crystal	space group	system	experiment	theory	remark	result
Fe₂MnPt₉	P4/mmm, tetragonal	-	-	AM05	-	density of states within about 0.4 eV of the Fermi level 0.966 states/eV per atom; spin polarisation near the Fermi level -20.98 %; largest spin moment on one atom 3.756 μB
AgSTeY	Pmm2, orthorhombic	ε_biax = +1% in the (001) plane	-	r2SCAN meta-GGA	-	hole mass (harmonic mean over directions) 0.656 m_e; energy relative to the unstrained cell 1.477 meV/atom; mean in-plane stress, positive in tension 0.938 GPa
O₄TeTi	Cmmm, orthorhombic	in the HfTeO₄ lattice	-	DFT (PBE)	doubtful	hole mass (harmonic mean over directions) 1.824 m_e
GeO₁₂Si₄Sn	C2, monoclinic	ε_biax = -2% in the (001) plane	-	revPBE+D3	-	mean electron mass 0.68 electron masses
CaSb₂Zn₂	P-3m1, trigonal	-	a = 4.434, c = 7.449 Å (trigonal CaAl2Si2 type, 173 K, single crystal x-ray diffraction)	r2SCAN meta-GGA	-	lattice constant a 4.444 Å; lattice constant c 7.470 Å; density 5.385 g/cm³; mean distance to the nearest neighbour 2.794 Å
AlGaInSb₃	P3m1, trigonal	-	-	r2SCAN meta-GGA	-	lowest optical phonon at the zone centre (negative if imaginary) 35.02 cm⁻¹
MoFe2Al	Fm-3m	-	-	DFT (PBE)	not the ground state	lowest optical phonon at the zone centre (negative if imaginary) 190.2 cm⁻¹
FeIrLi₂O₄	R-3m, rhombohedral	6 GPa	-	DFT (PBEsol)	-	calculated band gap 0.0 eV
β-NiZn	Pm-3m	-	volume 12.30 Å³/atom (diffraction)	MACE-MPA-0 (machine-learned potential)	-	volume 12 Å³ per atom
HLiO	Pmc2₁, orthorhombic	-	-	DFT (PBE)	doubtful	hole mass (harmonic mean over directions) 2.026 m_e
wurtzite tin monocarbide	-	-	-	PET-OMAD-S (machine-learned potential)	-	volume 16 Å³ per atom
CuIn	Imma, orthorhombic	-	-	r2SCAN meta-GGA	-	density of states within about 0.2 eV of the Fermi level 0.269 states/eV per atom; mean Fermi velocity 10.84 10⁵ m/s
delta-AuSn	P6₃/mmc, hexagonal	-	volume 22.35 Å³/atom (diffraction)	DFT (PBEsol)	-	volume 23 Å³ per atom
Pb2ZrHfO6	Cm	-	-	DFT (PBE)	doubtful	shortest distance from Pb to another atom 2.455 Å
TaNbO5	I4mm	-	-	PW91	-	energy of formation -2.7 eV per atom
CdCoBr4	-	sheet, +2% biaxial strain in its plane	-	r2SCAN meta-GGA	-	largest spin moment on one atom 2.616 μB
chalcopyrite AgInS2	I-42d	-3% biaxial strain in the (110) plane	-	r2SCAN meta-GGA	-	lowest optical phonon at the zone centre (negative if imaginary) 25.56 cm⁻¹
willemite-II trisilicon tetranitride	I-43d, cubic	20 GPa	Si3N4 (β, P63/m) at ambient pressure: density 3.1 g/cm³ (ceramic, hot-pressed)	DFT (PBE)	-	lattice constant a 6.338 Å; density 3.660 g/cm³; mean distance to the nearest neighbour 1.718 Å; shortest distance from Si to another atom 1.718 Å
PtSe₆TiZr	R3, rhombohedral	in the ZrSnPtSe₆ lattice	-	rev-vdW-DF2	doubtful: the gap is so narrow that the bands may be inverted	hole mass (harmonic mean over directions) 0.543 m_e
Al₅PtW₂	P4/mmm, tetragonal	-	-	DFT-LDA	-	density of states within about 0.2 eV of the Fermi level 0.532 states/eV per atom
boron monophosphide	P6₃/mmc, hexagonal	uniaxial [1-100] strain of -1%	BP (F-43m): smallest direct gap 4.25 eV (film, photo- and electroreflectance)	r2SCAN meta-GGA	doubtful: the gap is so narrow that the bands may be crossed or inverted	calculated smallest direct gap 0.201 eV
TiNb3Co8	P-4m2	-1.5% biaxial strain in the (001) plane, other dimensions held	-	DFT (PBE)	-	net moment 0.2 μB per atom
SSe₃W₂	Pmn2₁, orthorhombic	ε_biax = -2.25% in the (001) plane	-	GFN1-xTB (tight binding)	doubtful	hole mass (harmonic mean over directions) 0.919 m_e
MoPt₄Si₆Zr	Pm, monoclinic	uniaxial [001] strain of +0.75%	-	DFT (PBEsol)	-	lattice constant a 5.498 Å; lattice constant b 3.537 Å; lattice constant c 9.424 Å; density 10.29 g/cm³; mean distance to the nearest neighbour 2.456 Å; shortest distance from Si to its first shell of neighbours 2.401 Å
C₃Ge₄Sn	P3m1, trigonal	-	-	rev-vdW-DF2	doubtful: it includes the strain energy of another functional's geometry	energy of formation 0.7 eV per atom
SnO2	P42/nmc	-	SnO2 (rutile, P42/mnm): band gap 3.6 eV (single crystal)	PBE0	-	calculated band gap 3.3 eV
C₂NbTa	R-3m, rhombohedral	ε_biax = -3% in the (0001) plane	-	DFT (PBE)	-	lattice constant a 3.072 Å; lattice constant c 15.87 Å; density 11.44 g/cm³; mean distance to the nearest neighbour 2.207 Å; shortest distance from Ta to its first shell of neighbours 2.202 Å; longest distance from Ta to its first shell of neighbours 2.202 Å
Mg2HfSnO6	P4/mmm	-	-	HSE06@PBE	-	calculated smallest direct gap 2.733 eV
SbScSeTe₂	-	atomically thin sheet, isotropic in-plane strain of -1.2%	-	revTPSS	doubtful	electron affinity 4.8 eV
PbCo2ZrO6	P4/mmm	-	-	PBE+U	doubtful	net moment 0.4 μB per atom
manganese selenogallate	I-42m, tetragonal	ε_biax = -1.6% in the (001) plane	-	DFT (PBE)	-	lattice constant a 5.444 Å; lattice constant c 11.85 Å; density 4.826 g/cm³; mean distance to the nearest neighbour 2.466 Å; shortest distance from Ga to its first shell of neighbours 2.458 Å; longest distance from Ga to its first shell of neighbours 2.458 Å
tetragonal BaTiO3	P4mm	-1% uniaxial strain along [100]	-	DFT (PBE)	doubtful	hole mass (harmonic mean over directions) 1.289 m_e